Computed values

crystal	symmetry	system	functional	volume [Å³ per atom]	experiment
AuIn2	Pnma	-1% biaxial strain in the (001) plane	PET-MAD-S 1.6 (machine-learned potential)	22	unstrained AuIn2 (Fm-3m): volume = 22.91 Å³/atom (diffraction)